Simulation summary

According to DFT (PBEsol), ScGa2Al2N5 (space group R3m) (at 10 GPa) has a reciprocal of the direction-averaged inverse hole effective mass of 0.661 mₑ.

At the PET-MAD-S 1.6 (machine-learned potential) level, ordered Si0.5Ge2.5P4 (space group Pm) shows a lowest optical phonon frequency at Γ (imaginary shown as negative) of -127.8 cm⁻¹.

According to GFN1-xTB (tight binding), Si6C (space group R3m) (-2.25% uniaxial strain along [11-20], other dimensions held) has a DOS within ~0.4 eV of EF of 0.096 states/eV per atom, a strain energy of 4.272 meV atom⁻¹ and a uniaxial stress (+ tensile, − compressive) of -3.318 GPa.

According to DFT (PBE), Ti2HfCN2 (space group P3m1) has an atomic volume of 11 A^3/atom.

According to MACE-MPA-0 (machine-learned potential), CaNd2FeO6 (space group R-3) has a bulk modulus of 95 GPa.

According to DFT (PBE), BaGe (space group Cmcm) (+2% uniaxial strain along [001]) (remark: doubtful) has an avg. Fermi velocity vF of 3.194 10⁵ m/s.

At the rev-vdW-DF2 level, fluorite CdF2 shows a theoretical band gap of 2.8 eV. Experimentally, CdF2 (Fm-3m) has a band gap of 7.8 eV (an indirect gap, at an unstated temperature).

According to DFT (PBE), H2GeMoO6 (space group R-3) has a theoretical density of 5.378 g/cm3, an average distance from each atom to its closest neighbor of 1.549 angstrom, a lattice parameter a of 4.564 angstrom, a c-axis lattice parameter of 13.69 angstrom and a mean distance d_avg of the 6 nearest atoms from the Ge site of 1.931 angstrom.

According to rVV10, FePtNi6 (space group Cmcm) (-0.75% biaxial strain in the (010) plane) has a net magnetization of 0.8 Bohr magnetons per atom.

According to DFT (PBE), GeHf5N8 (space group I-4) (-2% biaxial strain in the (001) plane) has a lattice parameter a of 7.340 angstrom, a c-axis lattice parameter of 7.715 angstrom, a theoretical density of 8.606 g/cm3, an average distance from each atom to its closest neighbor of 1.984 angstrom, a shortest center-to-vertex distance in the N coordination polyhedron of 1.907 angstrom and a longest N–neighbour distance in the first coordination sphere of 2.089 angstrom.

At the SevenNet-l3i5 (machine-learned potential) level, Y2MnCoO6 (space group P-6m2) (+2% biaxial strain in the (11-20) plane) (remark: not the ground state) shows a strain energy of 2.844 meV atom⁻¹ and an average in-plane normal stress (+ tensile, − compressive) of 3.189 GPa.

At the DFT (PBEsol) level, ordered W0.5Mo0.5N (space group Imm2) shows an atomic volume of 10 A^3/atom.

According to PW91+SOC, Sc2ZnPb (space group P4/mmm) has a DOS within ~0.2 eV of EF of 0.657 states/eV per atom and an avg. Fermi velocity vF of 3.003 10⁵ m/s.

According to MACE-MPA-0 (machine-learned potential), ordered Sn0.25Ge0.125Si0.625 (space group Cmm2) has a Debye temperature ΘD from the average sound velocity of 322.0 K.

According to DFT (r2SCAN), TaSi2C3 (space group P3m1) (-1.6% biaxial strain in the (0001) plane) has a DOS within ~0.4 eV of EF of 0.198 states/eV per atom, a strain energy of 9.303 meV atom⁻¹ and an average in-plane normal stress (+ tensile, − compressive) of -8.050 GPa.

At the PET-MAD-S 1.6 (machine-learned potential) level, orthorhombic Mo2C (-3% uniaxial strain along [100]) shows an atomic volume of 12 A^3/atom.

According to revPBE, face-centered cubic Ti has an elastic constant C44 of 58.20 GPa, a Poisson's ratio (Hill) of 0.336, an aggregate compressional wave velocity VP of 5.833 km s⁻¹, a polycrystalline transverse sound velocity of 2.899 km s⁻¹ and a Debye temperature ΘD from the average sound velocity of 371.6 K. In the lab, Ti (P63/mmc) shows a Poisson's ratio of 0.321 (293 K), a longitudinal speed of sound of 6100 m/s (typical value) and a transverse speed of sound of 3.1 km/s. In the lab, Ti (phase not stated) shows a Debye temperature of 420 K (calorimetric, from low-temperature heat capacity).

At the DFT (r2SCAN) level, LaAu (space group Cmcm) (+0.5% biaxial strain in the (001) plane) (remark: without LO-TO splitting) shows a highest phonon wavenumber at q = 0 (without LO–TO splitting) of 120 cm⁻¹.

At the DFT (r2SCAN) level, Na4OsN2S (space group P4/mmm) shows an atomic volume of 16 A^3/atom.

According to DFT (PBE), wurtzite HgS (on the lattice of CdS) has an average distance from each atom to its closest neighbor of 2.568 angstrom and a mean distance d_avg of the 4 nearest atoms from the Hg site of 2.571 angstrom.

At the DFT (r2SCAN) level, SrCaSn2O6 (space group Fm-3m) (at 7.5 GPa) shows an average electron effective mass of 0.26 mₑ.

At the DFT (r2SCAN) level, Ga4P3Sb (space group Amm2) shows a GH of 49.13 GPa, a modulus of elasticity (Hill average) of 121.2 GPa, a Poisson's ratio (Hill) of 0.234, an empirically estimated Vickers hardness of 7.419 GPa and an aggregate compressional wave velocity VP of 5.542 km s⁻¹.

According to Stillinger-Weber (force field), ordered Cd0.25Zn0.75S (space group P3m1) (+2.4% uniaxial strain along [0001], other dimensions held) has a strain energy of 4.088 meV atom⁻¹ and a uniaxial stress (+ tensile, − compressive) of 2.441 GPa.

According to DFT (PBEsol), Rb2PdAgF6 (space group I4/mmm) (-2% uniaxial strain along [001]) has an atomic volume of 16 A^3/atom.